## TiPd7 (I4/mmm, no. 139)
HSE06 hybrid DFT results
theoretical electronic band gap: 0.00 eV

## BaZnO2 (Cmcm), -0.5% biaxial strain in the (001) plane
TASK results
theoretical electronic band gap: 3.83 eV

## Ti2Ta3 (C2/m, no. 12)
SevenNet-0 (machine-learned potential) results
bulk elastic modulus: 154 GPa

## Sc2Si (Cmcm, no. 63)
SevenNet-l3i5 (machine-learned potential) results
volume: 20.8 Å3/atom

## CaMg2NSb (P4/mmm, no. 123)
r2SCAN meta-GGA results
lattice parameter along the a axis: 4.389 Å
c-axis lattice parameter: 4.828 Å
mass density: 4.008 g/cm3
mean nearest-neighbor separation: 2.420 Å

## CaCu4As2 (R-3m, no. 166), [0001]–[1-100] shear strain: +6.75%
PET-OMAD-S (machine-learned potential) results
energy relative to the unstrained structure: 4.514 meV atom⁻¹
shear stress component: 1.454 GPa

## TaGa2F8 (C2/m)
rVV10 results
E_form: -2.68 eV/atom

## BeMg3S4 (I-42m, no. 121)
DFT-LDA results
mean clamped-ion dielectric constant: 4.466
orientationally averaged refractive index in the long-wavelength limit: 2.113
birefringence n∥ − n⊥ relative to the optic axis: -0.004

## Ga7AlN5As3 (P3m1, no. 156)
GGA-PBEsol results
remark: without LO-TO splitting
ω_max(Γ): 597 cm^-1

## In4N3P (P3m1)
r²SCAN+SOC results
volume: 17.8 Å3/atom

## HfMoN (P4/nmm, no. 129)
WC results
volume: 12.9 Å3/atom

## CuAgZnSiS4 (I-4, no. 82)
rSCAN results
remark: doubtful: it includes the strain energy of another functional's geometry
E_form: -0.63 eV/atom

## Y2SiTe (C2/m, no. 12)
optB88-vdW results
theoretical electronic band gap: 0.00 eV

## ordered SnS0.25Se0.25Te0.5 (R3m, no. 160), +3.6% biaxial (11-20) strain at constant perpendicular cell length
r2SCAN meta-GGA results
remark: doubtful: the cells may differ in a second way, such as a distortion that only some of them made, so their differences needn't come from the stated change; without LO-TO splitting
ω_max(Γ): 193 cm^-1

## TiNi2Al (Fm-3m)
SOGGA results
remark: without LO-TO splitting
ω_max(Γ): 336 cm^-1

## PtAu5 (Cmmm), -3.6% biaxial strain in the (100) plane, other dimensions held
GGA-PBEsol results
electronic density of states near the Fermi level (within about 0.2 eV): 0.293 states/eV per atom
energy relative to the unstrained structure: 62.28 meV atom⁻¹
average of the two in-plane principal stresses (tension taken as positive): -18.67 GPa

## MgPd5 (Cmmm)
r2SCAN meta-GGA results
remark: without LO-TO splitting
ω_max(Γ): 259 cm^-1

## BaSrS2O8 (R-3), at 10 GPa
r2SCAN meta-GGA results
lowest Γ-point phonon frequency excluding acoustic modes (imaginary reported as negative): -42.20 cm^-1

## cubic yttrium oxyfluoride (F-43m, no. 216)
GGA-PBEsol results
theoretical minimum direct energy gap: 5.844 eV
experiment: YOF (R-3m): band gap = 7.2 eV (powder)

## ordered Ti0.5Zr0.5SnBi (P4mm, no. 99)
PET-MAD-S 1.6 (machine-learned potential) results
GH: 44.81 GPa
E_Hill: 114.0 GPa
elastic modulus C11: 133.9 GPa
elastic modulus C12: 75.51 GPa
elastic modulus C13: 45.27 GPa
elastic modulus C33: 149.9 GPa

## mercury telluride (HgTe) (P3221, no. 154), [11-20]–[0001] shear strain: +2.4%
MACE-MPA-0 (machine-learned potential) results
lowest Γ-point phonon frequency excluding acoustic modes (imaginary reported as negative): 23.09 cm^-1

## LaPdAu2 (R3m, no. 160)
HSE06 hybrid DFT results
lowest Γ-point phonon frequency excluding acoustic modes (imaginary reported as negative): 33.63 cm^-1

## HfZrCu (P4/mmm)
PET-OMat-S (machine-learned potential) results
remark: without LO-TO splitting
ω_max(Γ): 194 cm^-1

## TlSiP (R3m, no. 160)
GGA-PBEsol results
remark: without LO-TO splitting
ω_max(Γ): 457 cm^-1

## HfPdNi2Ge2 (P4mm, no. 99), biaxially strained by +2% in the (001) plane
DFT-LDA results
theoretical electronic band gap: 0.00 eV

## Ca2CoPt3 (R-3m, no. 166)
HSE06 hybrid DFT results
remark: not the ground state
volume: 18.3 Å3/atom

## ordered Rb0.5Li0.5Br (Immm, no. 71), P = 1.5 GPa
HSE06+BSE results
n at 589 nm including e–h interaction: 1.845

## Al3PSb2 (Imm2, no. 44)
DFT-LDA results
theoretical minimum direct energy gap: 0.827 eV

## Zr2Ir (I4/mcm, no. 140)
PET-MAD-S 1.6 (machine-learned potential) results
volume: 20.3 Å3/atom

## hcp ruthenium
GGA-PBEsol results
bulk elastic modulus: 350 GPa
experiment: bulk modulus = 320.8 GPa (hcp)

## Bi2OS2 (Cmc21, no. 36)
PET-OMat-S (machine-learned potential) results
volume: 23.0 Å3/atom

## BaSrCu3O5 (Amm2, no. 38)
SevenNet-0 (machine-learned potential) results
E_form: -1.47 eV/atom